Calculated properties

rev-vdW-DF2 run on PtTe in R-3m finished: lattice parameter a = 3.991 Å, cell parameter along the c axis = 20.13 Å [expt.: a = 3.958, c = 19.819 Å (295 K, powder X-ray diffraction)]
PET-OMat-S (machine-learned potential) run on Ga4Al3As6Sb in I-4m2 finished: bulk modulus = 59 GPa
HSE06@PBE run on AgTaO3 in R-3c, neutral Ag-on-Ta antisite, 30-atom cell finished: theoretical largest energy gap near the Fermi level = 2.243 eV, theoretical HOMO-LUMO gap = 0.781 eV
GGA-PBEsol run on MgCdZn2O4 in Cm finished: effective mass of electrons = 0.16 mₑ
PBE+D3(BJ) run on HAlO2 in Cmc21, sheet, 3 layers finished: cleavage energy Ecl = 1.1 J/m2
GGA-PBEsol run on BGaAlSb3 in P3m1 finished: volume = 25 A^3/atom
r2SCAN+D4 run on ordered HgS0.5Te0.5 in R3m, I_Te defect, 1 out of 7 finished: electronic density of states near the Fermi level (within about 0.4 eV) = 0.087 states/eV per atom
GGA-PBE run on Zn2SnO4 in Pbam, (010) surface, 9.7 Å film finished: valence band maximum below the vacuum level = 6.2 eV [expt.: Zn2SnO4 (Fd-3m): ionisation energy 7.94 eV]